First-principles data

[MACE-MPA-0 (machine-learned potential)] KScPb2O6 (space group Amm2): lowest zone-center optical phonon frequency (negative if imaginary) = -58.56 cm⁻¹
[PET-OMat-S (machine-learned potential)] trigonal In2AuSb3 (space group P-3m1): G_VRH = 10.75 GPa, E_Hill = 29.91 GPa, elastic tensor component C11 = 57.08 GPa, elastic tensor component C12 = 32.93 GPa, elastic tensor component C13 = 44.92 GPa, elastic tensor component C33 = 57.44 GPa
[PBE0@PBE] monoclinic Cd4HfSnO8 (space group P2/m): computed E_gap = 2.9 eV
[HSE06@PBE] rock-salt AgCl (space group Fm-3m), uniaxial strain ∥ [110]: -0.75%: computed E_gap = 2.3 eV [experimental value: unstrained AgCl (rock-salt, Fm-3m): band gap 3.2 eV (300 K, indirect)]
[GLLB-SC] MgGeN2 (space group R-3m), -0.8% uniaxial strain along [0001]: computed lowest direct bandgap = 4.254 eV [experimental value: MgGeN2 (Pna21): band gap 4.28 eV (film, optical transmittance)]
[GGA-PBE] hexagonal Hf3Ru3BiAsP (space group P-6), at 10 GPa: electronic density of states near the Fermi level (within about 0.2 eV) = 0.439 states/eV per atom
[GGA-PBE] body-centered cubic Mo, at 5 GPa: computed E_gap = 0.0 eV [experimental value: Mo (Im-3m) at ambient pressure: band gap 0 eV (a metal, no gap)]
[GGA-PBEsol] rhombohedral ordered Sc0.5In0.5N (space group R-3m): computed E_gap = 1.8 eV